With HSE06+D3, we obtain for rhombohedral C4Cl3CoO4Pb [No. 146] a volume of 21 Å³ per atom.

With GGA-PBEsol, we obtain for CoSnF6 [I4/m] (spins alternating (101) planes) (remark: doubtful: the cells may differ in a second way, such as a distortion that only some of them made, so their differences needn't come from the stated change) a volume of 14 Å³ per atom. As measured, CoSnF6 (R-3) has a volume of 13.65 Å³/atom (diffraction).

Calculations on orthorhombic Ca2LaPt2PdGa3 [No. 38] (at 9 gigapascals) with MACE-MPA-0 (machine-learned potential) yield a volume of 19 Å³ per atom.

With MS0, we obtain for AuSnSb [P3m1] a volume of 24 Å³ per atom.